When CaY2Au3 (P4/mmm) is calculated with PBEsol, the volume is 23 Å³ per atom.

We ran MACE-MPA-0 (machine-learned potential) on Zn3LaAl8 (P3m1, #156) and found that its formation energy is 0.0 eV per atom.

When BaAu (P63/mmc, #194) is calculated with PET-OMAD-S (machine-learned potential), the highest zone-centre vibration of the computed cell is 113.7 cm⁻¹.

When A15 V3Ir (under +0.75% shear between [001] and [110]) is calculated with PBEsol (remark: doubtful: the differences between the cells may be largely numerical noise or rounding; without LO-TO splitting), the highest zone-center phonon frequency is 334 cm⁻¹.

We ran LDA on Ti4InGeN2 (P-6m2, #187) and found that its formation energy is -1.4 eV per atom.

We ran PBEsol on K3AgCl4 (Cmmm) and found that its mean electronic relative permittivity is 2.844 and its long-wavelength refractive index (mean over directions) is 1.686.

We ran AM05 on BaZnPH (P3m1, #156) and found that its volume is 19 Å³ per atom.

We ran rev-vdW-DF2 on In2GaAsSb2 (P3m1, #156) and found that its formation energy is -0.1 eV per atom.

We ran TM on Ca2HgNSb (P4/mmm, #123) and found that its formation energy is -0.6 eV per atom.

When δ-YH2 is calculated with HSE06, the formation energy is -0.8 eV per atom. In the lab, YH2 (Fm-3m) shows a formation enthalpy of -219.6 kJ/mol (quoted from Khatamian and Manchester's Y-H assessment).

We ran HSE06 on MoP2 (C2/m, #12) (in the unit cell of NbP2) (remark: without LO-TO splitting) and found that its highest zone-center phonon frequency is 406 cm⁻¹.

When Ga2SiS (I-42d, #122) ([100] axis strained uniaxially by -1%) is calculated with r2SCAN, the volume is 21 Å³ per atom.

When ordered Hg0.25Zn0.75Te0.5S0.5 (Cm, #8) is calculated with HSE06, the theoretical band gap is 1.1 eV.

When KNa4CuO2Se (P4/mmm) (-1.5% uniaxial strain along [001]) is calculated with r2SCAN, the lowest optical phonon at the zone centre (negative if imaginary) is 70.47 cm⁻¹, the mean electronic relative permittivity is 3.334 and the long-wavelength refractive index (mean over directions) is 1.826.

We ran r2SCAN on CsSiS3 (P-1) (+1.5% uniaxial strain along [100], other dimensions held) and found that its lowest optical phonon at the zone centre (negative if imaginary) is 50.79 cm⁻¹, its mean electronic relative permittivity is 4.220 and its long-wavelength refractive index (mean over directions) is 2.054.

When ordered GaP0.6As0.2Sb0.2 (R3m, #160) is calculated with MACE-MPA-0 (machine-learned potential), the volume is 23 Å³ per atom.